Computed values

Formula & Space group & Case & Theory & Remark & Result & experiment \\
\hline
BiHgNaS4 & I-4 & - & r2SCAN+SOC & - & E_f -0.26 eV/atom & - \\
ZnMo4SiC2 & P-6m2 & - & PBEsol & - & E_f -0.15 eV/atom & - \\
Nb4B2SnTe & P-6m2 & - & MACE-MPA-0 (machine-learned potential) & - & E_f -0.47 eV/atom & - \\
YZn2Ga2 & I4/mmm & - & HSE06 & - & atomic volume 18.3 Å3/atom & - \\
GaCuGe2O6 & R3 & - & r2SCAN & - & atomic volume 9.8 Å3/atom & - \\
LaBa2AsO6 & C2/m & - & r2SCAN & doubtful & me* 0.57 mₑ & - \\
YAuCuSi2 & I-4m2 & - & r2SCAN & - & product of resistivity and electron mean free path along the c direction 19.98 10⁻¹⁶ Ω m² & - \\
ZrRb2Cl2Br4 & C2/m & [010] axis strained uniaxially by +2% & r2SCAN & - & a-axis lattice constant 12.51 Å; b lattice parameter 7.693 Å; c 6.231 Å; ρ 3.637 g/cc; mean nearest-neighbor separation 2.755 Å; smallest first-neighbour distance of bromine 2.650 Å & - \\
WZn3N4 & I-42m & - & HSE06 & - & calculated bandgap 3.33 eV & WZn3N4 (Pmn21): band gap 4.0 eV (powder, diffuse reflectance) \\
Cd3Zn3Se5Te & P3m1 & - & optB88-vdW & - & calculated bandgap 0.31 eV & - \\
GaAu3Ca2 & Pmm2 & - & PET-OMat-S (machine-learned potential) & - & E_f -0.73 eV/atom & - \\
InCuSn2 & P4/mmm & cell parameters taken from Ag2CuIn & r2SCAN-L & - & DOS within ~0.2 eV of EF 0.366 states/eV per atom & - \\